Simulation summary

Compound & Symmetry & Case & Method & Remark & Result & measured \\
\hline
nickel oxide & - & two-dimensional structure & HSE06 & - & largest spin moment on one atom 0.001 μB & - \\
Bi1 Na2 Nb1 O6 & #146 & in the unit cell of Na$_2$TaNbO$_6$ & vdW-DF-C09 & - & calculated band gap 1.23 eV & - \\
BaSnP2O8 & C2/m & - & r2SCAN+D3(BJ)-ATM & doubtful & hole mass (harmonic mean over directions) 2.356 m_e & - \\
CrB-type calcium monosilicide & - & - & rSCAN & - & calculated band gap 0.00 eV & - \\
O2 Te1 Zn3 & #44 & - & PW91 & - & density of states within about 0.2 eV of the Fermi level 0.105 states/eV per atom & - \\
B2 CoGa & - & - & PBEsol & - & density of states within about 0.2 eV of the Fermi level 0.597 states/eV per atom; mean Fermi velocity 2.774 10⁵ m/s & - \\
Cd1 H2 O2 & #164 & (0001) in-plane biaxial strain of +1% & PBE+D3(BJ) & - & calculated smallest direct gap 2.027 eV & - \\
ordered Sn$_{0.5}$Si$_{0.5}$O$_2$ & #4 & sheared by +3.6% between the [100] and [010] axes & HSE06@PBE & - & calculated smallest direct gap 4.373 eV & - \\
ordered AgCl$_{0.6}$I$_{0.4}$ & #71 & (001) in-plane biaxial strain of +3% & GFN1-xTB (tight binding) & - & energy relative to the unstrained cell 7.726 meV/atom; mean in-plane stress, positive in tension 1.664 GPa & - \\
lithium tantalate & #63 & - & PBEsol & without LO-TO splitting & highest zone-center phonon 878 cm-1 & - \\
arsenic triiodide & #148 & at a pressure of 4 GPa & LDA & without LO-TO splitting & highest zone-center phonon 217 cm-1 & AsI3 (R-3) at ambient pressure: highest zone-centre phonon 216 cm⁻¹ (solid-state vibrational spectra) \\
ordered CdS$_{0.25}$Se$_{0.25}$Te$_{0.5}$ & #156 & - & PBE & - & elastic constant C44 11.69 GPa; Poisson's ratio (Hill average) 0.347; longitudinal speed of sound in a polycrystal 3.340 km/s; transverse speed of sound in a polycrystal 1.614 km/s; elastic Debye temperature 170.2 K & - \\
WMo3Te8 & Imm2 & +0.75% uniaxial strain along [001] & PBE & - & calculated smallest direct gap 0.880 eV & - \\
Ca3 O5 Ti1 & #140 & - & MACE-MPA-0 (machine-learned potential) & - & volume 13.7 Å³/atom & - \\
La1 Pt3 Zn2 & #65 & uniaxial [010] strain of +1.6% & PBE & - & volume 18.7 Å³/atom & - \\
wurtzite zinc telluride & #186 & - & PBEsol+D3(BJ) & - & volume 27.8 Å³/atom & volume 27.59 Å³/atom (diffraction) \\
silver sulfide & #63 & (001) in-plane biaxial strain of -0.5% & MACE-MPA-0 (machine-learned potential) & doubtful: it relaxed to a cell whose proportions differ from the given one's by over 8%; without LO-TO splitting & highest zone-center phonon 318 cm-1 & - \\
manganese silicon nitride & #8 & - & MACE-MPA-0 (machine-learned potential) & - & shear modulus (Hill average) 88.05 GPa; Young's modulus (Hill average) 216.4 GPa; Poisson's ratio (Hill average) 0.229; longitudinal speed of sound in a polycrystal 7.518 km/s; transverse speed of sound in a polycrystal 4.459 km/s; elastic Debye temperature 673.4 K & - \\
manganese mononitride & #225 & - & PBEsol & not the ground state & density of states within about 0.2 eV of the Fermi level 0.602 states/eV per atom; mean Fermi velocity 5.082 10⁵ m/s; spin polarisation near the Fermi level -19.73 %; shear modulus (Hill average) 158.7 GPa; elastic constant C44 143.1 GPa; largest spin moment on one atom 2.513 μB & MnN (θ, tetragonally distorted rocksalt, I4/mmm): ordered moment 3.3 μB (for Mn, 298 K, neutron powder diffraction) \\
MnCoB2 & Pmn21 & -0.5% uniaxial strain along [100] & PBEsol & - & longest distance from Co to its first shell of neighbours 2.117 Å; mean transverse strain 0.170 % & - \\
Au1 Bi1 Pd2 & #225 & - & PBEsol & - & bulk modulus 146 GPa & - \\
yttrium niobate & #52 & in the unit cell of BiNbO$_4$ & PBEsol & - & mean distance to the nearest neighbour 1.957 Å; mean distance from the Y site to its 4 nearest neighbours 2.216 Å & - \\
ordered Sn$_{0.5}$Ge$_{0.5}$ & #186 & uniaxial [11$\bar{2}$0] strain of +0.8% & PBE & - & volume 30.1 Å³/atom & - \\
ordered CrP$_{0.5}$As$_{0.5}$ & #187 & - & PBE & - & volume 14.9 Å³/atom & - \\